Calculated properties

At the DFT-PBE level, SrMnZnSb$_{2}$ (Pnma, orthorhombic) shows a magnetic moment of 0.00 μ_B/atom.
According to GFN1-xTB (tight binding), C (carbon) (Fd$\bar{3}$m, cubic) ((001)-plane biaxial strain: +2%, cell clamped out of plane) has an E(ε) − E(0) of 17.73 meV per atom and an average in-plane stress (σ$_{xx}$ + σ$_{yy}$)/2 (tensile > 0) of 24.53 GPa.
At the vdW-DF-cx level, HfWMo2N4 (P2/m) (remark: doubtful: it includes the strain energy of another functional's geometry) shows a formation energy of -1.07 eV/atom.
At the DFT-PBEsol level, Ge$_{5}$Si$_{9}$ (R3m, rhombohedral) (remark: doubtful: the gap is so narrow that the bands may be inverted) shows an orientationally averaged effective hole mass (harmonic average) of 0.169 m_e.
At the rVV10 level, Ga$_{2}$AlBN$_{4}$ (Cm, monoclinic) (P = 6 GPa) shows a maximum distance from N to its first-shell neighbors of 1.828 Å and a ΔV/V of -15.42 %.
At the WC level, Sr$_{2}$ScVO$_{6}$ (P4/mmm, tetragonal) shows a density of states N(E) averaged over approximately E$_{F}$ ± 0.2 eV of 0.113 states/eV per atom.
According to DFT (LDA), FeAg (R$\bar{3}$m, rhombohedral) has a magnetic moment of 1.38 μ_B/atom.
According to MACE-MPA-0 (machine-learned potential), AgNa$_{3}$O$_{2}$ (R$\bar{3}$m, rhombohedral) has a V/N of 20.6 Å³/atom. Experiment gives AgNa3O2 (Ibam) a volume of 14.68 Å³/atom (diffraction).